Calculated properties

ZnIn [P6<sub>3</sub>/mmc] was studied in r2SCAN, where its D<sub>calc</sub> equals 7.107 g/cc, its average nearest-neighbor distance equals 2.678 angstrom, its length of lattice vector a equals 4.387 angstrom, its unit-cell edge length c equals 5.051 angstrom and its mean distance between the zinc site and the 8 closest atoms equals 2.754 angstrom. Within PBEsol, Ca<sub>2</sub>Rh<sub>3</sub>Pd [R-3m] is found to have a lowest zone-center optical phonon frequency (negative if imaginary) of 88.98 cm^-1. Ta<sub>2</sub>AgCl<sub>12</sub> [P-1] was studied in LDA (remark: doubtful: it includes the strain energy of another functional's geometry), where its enthalpy of formation equals -1.3 eV per atom. CuSiAsO [R3m] was studied in PBEsol+D3 (remark: doubtful: it includes the strain energy of another functional's geometry), where its enthalpy of formation equals -0.6 eV per atom. VMoGe<sub>4</sub> [C2/m] was studied in HSE06, where its N(E) within ~0.2 eV of E<sub>F</sub> equals 0.310 states/eV per atom. Pt<sub>2</sub>CuIn [Pmmm] was studied in WC (remark: doubtful: it includes the strain energy of another functional's geometry), where its total-energy difference E − E_I4/mmm equals 40.61 meV atom⁻¹. Within MS2, Pb<sub>2</sub>SnI<sub>6</sub> [C2/m] (remark: doubtful: it includes the strain energy of another functional's geometry) is found to have an enthalpy of formation of -0.7 eV per atom. Sr<sub>3</sub>PbSe<sub>4</sub> [P4/mmm] ((001)-plane biaxial strain: +1%, cell clamped out of plane) was studied in r2SCAN, where its lowest zone-center optical phonon frequency (negative if imaginary) equals -31.22 cm^-1, its ⟨ε<sub>∞</sub>⟩ equals 6.697 and its mean long-wavelength refractive index equals 2.588. Hf<sub>2</sub>Ta<sub>3</sub>WC<sub>6</sub> [P-3m1] was studied in SCAN, where its N(E) within ~0.4 eV of E<sub>F</sub> equals 0.292 states/eV per atom. Within PET-OMAD-S (machine-learned potential), Ca<sub>2</sub>SnTe<sub>3</sub> [Immm] ([010] axis strained uniaxially by +2%) is found to have a volume per atom of 32 Å3/atom. hcp Fe (biaxially strained by +1.5% in the (11-20) plane) was studied in EAM (force field), where its volume per atom equals 12 Å3/atom. Experimentally, unstrained Fe (Im-3m) has a volume of 11.73 Å³/atom (diffraction). AlTeSe [P1] (at the lattice parameters of ScTeSe) was studied in AM05 (remark: doubtful: the gap is so narrow that the bands may be crossed or inverted), where its computed bandgap energy equals 0.1 eV.